PBEsol gives FePt3Ni3 in R3m a cell volume per atom of 13 Å^3/atom.
MACE-MPA-0+D3(BJ) (machine-learned potential) predicts that CdGa2GeO6 in C2/c has a cell volume per atom of 13 Å^3/atom.
PBEsol predicts that Zn2Cd2SSeTe2 in Amm2 has a cell volume per atom of 27 Å^3/atom.
r2SCAN gives monoclinic Hg8Be2Se6TeS3 in C2, No. 5 a cell volume per atom of 26 Å^3/atom.
r2SCAN gives orthorhombic Ga3AlAu2Cu2Zr4 in Cmm2, No. 35 a cell volume per atom of 19 Å^3/atom.
PET-OMAD-S (machine-learned potential) predicts that monoclinic Al2B4AsP3Sb2 in Cm, No. 8 has a cell volume per atom of 17 Å^3/atom.
HSE06 gives cubic Cd4Na4AsP3 in P-43m, No. 215 a cell volume per atom of 22 Å^3/atom.
BEEF-vdW gives orthorhombic Sn2Se3Te in Pmn21, No. 31 a cell volume per atom of 30 Å^3/atom.
SevenNet-l3i5 (machine-learned potential) gives tetragonal LuMgNO in P4/mmm, No. 123 a cell volume per atom of 12 Å^3/atom.
PBEsol predicts that tetragonal Cu2CaP2 in P4/nmm, No. 129 has a cell volume per atom of 15 Å^3/atom.
r2SCAN predicts that monoclinic Cu10Ni3Co in C2, No. 5 has a cell volume per atom of 11 Å^3/atom.
PET-OMAD-S+D3(BJ) (machine-learned potential) predicts that 3R-Lu2CCl2 has a cell volume per atom of 19 Å^3/atom.
vdW-DF2 predicts that orthorhombic Cu3PtYLa3 in Pmm2, No. 25 has a cell volume per atom of 26 Å^3/atom.
PET-MAD-S 1.6 (machine-learned potential) predicts that Ti4Al3 in P63/m has a cell volume per atom of 16 Å^3/atom.
r2SCAN predicts that tetragonal TiNaK2OF5 in I4mm, No. 107 has a cell volume per atom of 14 Å^3/atom.
r2SCAN gives Zr2In in C2/m a cell volume per atom of 23 Å^3/atom.
MACE-MPA-0 (machine-learned potential) gives tetragonal Pt10Sc2SbAs in I4/mmm, No. 139 a cell volume per atom of 17 Å^3/atom.
PBEsol predicts that tetragonal PbSiGe6 in I-4, No. 82 has a cell volume per atom of 24 Å^3/atom.
r2SCAN predicts that tetragonal Al10Ni2ScHf in I4/mmm, No. 139 has a cell volume per atom of 16 Å^3/atom.
r2SCAN+D3(BJ) predicts that monoclinic Ti2SSe2Te in Pm, No. 6 has a cell volume per atom of 23 Å^3/atom.
r2SCAN predicts that orthorhombic Al5Cu2CoRh2 in Amm2, No. 38 (remark: doubtful) has a cell volume per atom of 13 Å^3/atom.
MACE-MPA-0 (machine-learned potential) predicts that orthorhombic Au2CsP in Cmcm, No. 63 has a cell volume per atom of 33 Å^3/atom.
LAK gives hexagonal GaRu3 in P63/mmc, No. 194 a cell volume per atom of 14 Å^3/atom.
r2SCAN predicts that monoclinic Ti3ZrZn2O10 in Cm, No. 8 has a cell volume per atom of 12 Å^3/atom.
EAM (force field) predicts that trigonal Ag2Pd7 in P-31m, No. 162 has a cell volume per atom of 15 Å^3/atom.
HSE06 predicts that tetragonal Sr2SbBr in I41/amd, No. 141 has a cell volume per atom of 37 Å^3/atom.
SevenNet-l3i5 (machine-learned potential) gives tetragonal CuNiNb6 in I4/mmm, No. 139 (remark: doubtful: it relaxed to a cell whose proportions differ from the given one's by over 8%) a cell volume per atom of 17 Å^3/atom.
r2SCAN gives hexagonal YH3O3 a cell volume per atom of 9 Å^3/atom. In the lab, it shows a volume of 8.59 Å³/atom (diffraction).
MACE-MPA-0 (machine-learned potential) gives rhombohedral InLu3O6 in R-3, No. 148 a cell volume per atom of 14 Å^3/atom.
PBEsol predicts that monoclinic AgBO2 in C2/c, No. 15 has a cell volume per atom of 12 Å^3/atom.
MACE-MPA-0 (machine-learned potential) predicts that Cs2KRbMg2Cd2Sb4 in Fmm2 has a cell volume per atom of 36 Å^3/atom.
MACE-MPA-0 (machine-learned potential) gives trigonal Ga2AlIn3Sb6 in P31m, No. 157 a cell volume per atom of 33 Å^3/atom.